Calculations on SrMnOTe (Cmcm) with HSEsol yield a total magnetic moment per atom of 1.06 μB per atom. Calculations on ZnWO$_{3}$ (R$\bar{3}$c) (under uniaxial strain of +1.5% in the [11$\bar{2}$0] direction, other dimensions fixed) with PBEsol yield a mean density of states in a window of roughly ±0.2 eV centred on E$_{F}$ of 0.415 states/eV per atom, a strain energy per atom of 2.394 meV atom⁻¹ and a uniaxial stress σ (positive in tension) of 6.153 GPa. Calculations on MgCdZnO$_{3}$ (Cm) with MACE-MPA-0+D3(BJ) (machine-learned potential) yield a K$_{0}$ of 110 GPa. Measurements on unstrained Nb2O5 (C2/c) find a volume of 11.91 Å³/atom (diffraction). Calculations on Nb$_{2}$O$_{5}$ (Cmmm) (-1.2% strain applied along the [100] axis) with WC yield an average volume per atom of 13.8 Å³/atom. With SevenNet-0 (machine-learned potential), we obtain for Zr$_{3}$TiO$_{8}$ (R$\bar{3}$m) an average volume per atom of 10.9 Å³/atom. Calculations on Co2NbWO8 (C2/m) with r²SCAN yield a maximum local spin moment of 2.900 μB. With RPBE, we obtain for Al3As2Sb (P3m1) a lowest optical phonon frequency at Γ (imaginary shown as negative) of 56.66 1/cm. Calculations on Ga$_{5}$AlN$_{6}$ (Cm) with PET-OMat-S (machine-learned potential) yield a Debye temperature from elastic constants of 665.9 K. With PBEsol, we obtain for Sc2ZrAs2Se2 (Pmmm) (+4.5% biaxial strain in the (010) plane) a d$_{max}$ from Se to its first coordination shell of 2.803 Å and a (010) out-of-plane strain of -1.093 %. With MEAM (force field), we obtain for MnCoFe$_{6}$ (Pmm2) (P = 16 GPa) an average volume per atom of 10.9 Å³/atom. With LDA+U, we obtain for Sr$_{2}$TiHfO$_{6}$ (Amm2) (remark: doubtful) a m$_{h}$* (harmonic average over directions) of 1.389 mₑ. Calculations on TiVC (P3m1) with RPBE (remark: doubtful: it includes the strain energy of another functional's geometry) yield a ΔE$_{f}$ of -0.51 eV per atom. With PBE, we obtain for TiTaN$_{2}$ (I4$_{1}$/amd) a theoretical E$_{gap}$ of 0.00 eV. With PBE, we obtain for alpha-Ti$_{3}$C$_{2}$Si ((0001)-plane biaxial strain: +1.6%) a mean density of states in a window of roughly ±0.4 eV centred on E$_{F}$ of 0.307 states/eV per atom. Calculations on Ag2VSiO5 (P4/nmm) with PBE+U yield a total magnetic moment per atom of 0.11 μB per atom. Calculations on Mg$_{10}$TlAl (C2) with r²SCAN yield a ΔE$_{f}$ of 0.00 eV per atom. With PBE, we obtain for Sc$_{4}$Ni$_{7}$Ga$_{6}$ (Im$\bar{3}$m) an a-axis lattice constant of 7.936 Å. With PBE, we obtain for Y$_{3}$Mn$_{2}$Tl$_{4}$Ga$_{5}$ (Immm) a maximum local spin moment of 3.350 μB. With LDA, we obtain for ZnSc2SiO6 (I4/m) (at 4 GPa) an a-axis lattice constant of 5.072 Å, a c-axis lattice parameter of 7.126 Å, a crystallographic density D$_{x}$ of 5.061 g cm⁻³, a nearest-neighbor distance averaged over all atoms of 1.828 Å, a shortest O–X distance (X in the first shell) of 1.691 Å and a d$_{max}$ from O to its first coordination shell of 1.872 Å. Calculations on La2RuAlO6 (Fm-3m) with MACE-MPA-0 (machine-learned potential) yield an average volume per atom of 11.9 Å³/atom. Calculations on hexagonal CsMgCl$_{3}$ ((0001)-plane biaxial strain: +1%) with LDA yield a m$_{h}$* (harmonic average over directions) of 1.594 mₑ, a strain energy per atom of 0.394 meV atom⁻¹ and a mean in-plane stress (negative in compression) of 0.524 GPa. Calculations on NiRu (P4/mmm) with LAK yield a mean density of states in a window of roughly ±0.2 eV centred on E$_{F}$ of 1.182 states/eV per atom and an average Fermi velocity of 4.210 10⁵ m/s. With PBEsol, we obtain for GaAlO$_{3}$ (Cm) ((100)-plane biaxial strain: +2%) a m$_{e}$* of 0.31 mₑ. With r²SCAN, we obtain for NaHg$_{2}$NiF$_{7}$ (Imma) a total magnetic moment per atom of 0.00 μB per atom.